- LuMg$_2$RuO$_6$ [R3]: DFT-r2SCAN formation energy -2.5 eV/atom
- TlBiF$_6$ [Pmn2$_1$]: DFT-HSE06 computed least direct gap 3.75 eV
- Lu$_3$PS$_3$ [Pm$\bar{3}$m]: DFT-HSE06 computed least direct gap 0.95 eV
- ThGeTe [P4/nmm]: r2SCAN+rVV10 volume 27 Å³/atom
- BaRu$_2$P$_2$ [I4/mmm]: DFT-r2SCAN volume 20 Å³/atom
- SrPtB [P2$_1$3]: DFT-r2SCAN net magnetic moment 0.0 μB/atom
- Ca$_5$Au$_4$ [P2$_1$/c]: DFT-r2SCAN density 6.96 g/cm³, energy above competing phases -3 meV/atom, cohesive energy 3.47 eV/atom, states at Fermi level 0.50 per eV per atom
- Tl$_2$LuF$_5$ [Cmcm]: DFT-r2SCAN formation energy -3.1 eV/atom
- CrNiSb$_2$ [P$\bar{3}$m1]: DFT-r2SCAN volume 19 Å³/atom
- K$_4$Na$_5$Li$_3$Bi$_4$ [P$\bar{4}$3m]: DFT-PBE volume 29 Å³/atom
- LiYGa [P-62m]: DFT-PBE volume 21 Å³/atom
- SrGa2S4 [Fddd]: DFT-HSE06 computed band gap 4.0 eV; vs experiment: band gap 3.93 eV (orthorhombic layered, powder, UV-vis-NIR diffuse reflectance)
- BiGaO$_3$ [Cm]: r2SCAN+rVV10 volume 13 Å³/atom
- BaTc$_2$Bi$_2$ [I4/mmm]: r2SCAN+rVV10 largest atomic moment 1.40 μB, magnetisation 0.00 T, size of the spin polarisation at Fermi level 0.0 %, lead of parallel spins over the best other order -9 meV per magnetic atom
- RbAg2F5 [Cmmm]: DFT-r2SCAN net magnetic moment 0.0 μB/atom
- K$_3$Cu$_3$AuF$_{12}$ [C2/c]: DFT-r2SCAN volume 15 Å³/atom
- Ti2MoB2 [P4/mbm]: DFT-r2SCAN formation energy -0.7 eV/atom
- Cr$_2$VO$_6$ [Fdd2]: r2SCAN+U computed band gap 0.0 eV
- MnSiTe$_2$ [Pmn2$_1$]: r2SCAN+rVV10 volume 28 Å³/atom
- CrV$_2$O$_7$ [C2/m]: DFT-r2SCAN density 3.30 g/cm³, energy above competing phases 27 meV/atom, cohesive energy 5.63 eV/atom, states at Fermi level 0.06 per eV per atom
- Na$_2$Cu$_3$MgO$_6$ [P$\bar{1}$]: DFT-r2SCAN largest atomic moment 0.60 μB, magnetisation 0.00 T, lead of parallel spins over the best other order -5.9 meV per magnetic atom
- BZT (barium zinc tantalate): an optimally tuned hybrid with spin-orbit coupling computed band gap 5.5 eV
- ScMoIBr5 [Pmma]: r2SCAN+U+rVV10 density 4.31 g/cm³, energy above competing phases 45 meV/atom
- Ca$_2$FeGaO$_5$ [Ima2]: r2SCAN+rVV10 formation energy -2.6 eV/atom